First-principles data

## LiAuF6 [R-3]
SevenNet-0 (machine-learned potential) results
remark: without LO-TO splitting
highest optical phonon frequency at Γ: 572 cm^-1

## HfSiC₂ [#156]
DFT (PBEsol) results
remark: doubtful
electron effective mass: 0.78 m₀

## pyrite-type PtP₂ [#205]
DFT (PBE) results
theoretical direct band gap: 1.609 eV

## Sn2SSe, sheet, +2.4% uniaxial strain along a shortest lattice vector, other dimensions held
DFT (PBE) results
remark: doubtful
ionization potential (IP): 4.41 eV

## SiO₂ [#198]
PET-OMAD-S+D3(BJ) (machine-learned potential) results
mean atomic volume: 14.2 Å^3/atom
lab value: volume = 15.29 Å³/atom (diffraction)

## In₂BiBr (indium bismuth bromide) [#44]
DFT (PBEsol) results
formation energy: -0.28 eV per atom

## ordered MoS₀.₂₅Se₁.₇₅ [#6], (001) biaxial strain, ε = +1.5%
PET-MAD-S 1.6+D3(BJ) (machine-learned potential) results
energy relative to the unstrained structure: 5.321 meV atom⁻¹
average of the two in-plane principal stresses (tension taken as positive): 2.682 GPa

## Mg-Ag-Cu compound MgAgCu [#74]
EAM (force field) results
remark: without LO-TO splitting
highest optical phonon frequency at Γ: 254 cm^-1